{"compound": "Zn3TiVN5", "space_group": "P21", "method": "r2SCAN meta-GGA", "average volume per atom [Å³/atom]": 11.7}
{"compound": "Ta3Nb3Ga2", "space_group": "R32", "method": "r2SCAN meta-GGA", "average volume per atom [Å³/atom]": 17.2}
{"compound": "NaYSnTe3", "space_group": "Imm2", "method": "r2SCAN+rVV10", "average volume per atom [Å³/atom]": 31.5}
{"compound": "NdP3O9", "space_group": "C2221", "method": "r2SCAN+rVV10", "average volume per atom [Å³/atom]": 13.3, "experiment": "volume = 13.35 Å³/atom (diffraction)"}